Calculated properties

Sr2NbRuO6 (C2/m) by MACE-MPA-0 (machine-learned potential) -> lowest ω_opt(Γ) (< 0 if imaginary) 53.40 1/cm
rock-salt lithium hydride, (001) biaxial strain, ε = +2% by GGA-PBEsol -> lowest ω_opt(Γ) (< 0 if imaginary) 542.1 1/cm, ⟨ε_∞⟩ 4.624, directionally averaged long-wavelength refractive index 2.150, double refraction (n_e − n_o) -0.050 [measured: unstrained LiH (Fm-3m): electronic permittivity 3.61, refractive index 1.9847 (at 589.2 nm, 298 K, prism refraction)]
Fe3TeO6 (R-3, rhombohedral) by CHGNet 0.3.0 (machine-learned potential) (remark: not the ground state; doubtful: it relaxed to a cell whose proportions differ from the given one's by over 8%) -> lowest ω_opt(Γ) (< 0 if imaginary) 79.11 1/cm
Cu2S (P43212), -0.5% uniaxial strain along [110] by PET-OMat-S (machine-learned potential) -> lowest ω_opt(Γ) (< 0 if imaginary) 47.18 1/cm
TiNi6Ge3Si3 (P-6m2, hexagonal) by PET-OMat-S (machine-learned potential) -> lowest ω_opt(Γ) (< 0 if imaginary) -91.58 1/cm
Ba2SrSn3O9 (P4/mmm, tetragonal) by GGA-PBE -> lowest ω_opt(Γ) (< 0 if imaginary) 45.33 1/cm
fluorite-type platinum dialuminide (Fm-3m, cubic), (001) biaxial strain, ε = -2% by GGA-PBEsol -> lowest ω_opt(Γ) (< 0 if imaginary) 247.0 1/cm
scandium(III) telluride, 2D form, uniaxial strain of +2% parallel to the shortest primitive vector, no Poisson relaxation by PET-MAD-S 1.6 (machine-learned potential) -> lowest ω_opt(Γ) (< 0 if imaginary) 44.79 1/cm